Simulation summary

Q: What does r2SCAN meta-GGA give for Nb12GaGe2Te (space group Fm-3)?
A: The calculated energy band gap is 0.00 eV.

Q: What does HSE06 hybrid DFT give for monoclinic Hg2AsCl (space group P2/m)?
A: The calculated energy band gap is 0.78 eV.

Task: estimate the r2SCAN+rVV10 result for rhombohedral TaNCl (space group R-3m).
Answer: calculated energy band gap 0.00 eV

Task: estimate the r2SCAN meta-GGA result for orthorhombic Cu3Si4P7 (space group Imm2).
Answer: calculated energy band gap 0.00 eV

Task: estimate the r2SCAN+rVV10 result for rock salt LuTe (space group Fm-3m).
Answer: calculated energy band gap 0.00 eV

Q: What does DD-r2SCANH with spin-orbit coupling give for rhombohedral AgCsF6 (space group R-3)?
A: The calculated energy band gap is 5.71 eV.

Q: What does r2SCAN+rVV10 give for monoclinic KBOF2 (space group P2_1/c)?
A: The calculated energy band gap is 6.97 eV.

Task: estimate the HSE06 hybrid DFT result for cubic NbTl3S4 (space group I-43m).
Answer: calculated energy band gap 3.13 eV
In the lab, NbTl3S4 (I-43m) shows an optical gap of 2.5 eV (optical transmittance edge).

Q: What does HSE06 hybrid DFT give for monoclinic HfLuKSe4 (space group P2/m)?
A: The calculated energy band gap is 1.94 eV.

Task: estimate the HSE06 hybrid DFT result for CsYCdSe3 (space group Cmcm).
Answer: calculated energy band gap 3.14 eV
In the lab, it shows an optical gap of 2.54 eV (for light along the 11.1 Å axis, at an unstated temperature, by optical absorption, on a single crystal).

Task: estimate the HSE06 hybrid DFT result for NaNO2 (space group Imm2).
Answer: calculated energy band gap 4.36 eV
In the lab, it shows an optical gap of 3.22 eV (77 K, optical absorption onset).

Task: estimate the HSE06 hybrid DFT result for orthorhombic SnCuAcSe3 (space group Cmcm).
Answer: calculated energy band gap 1.25 eV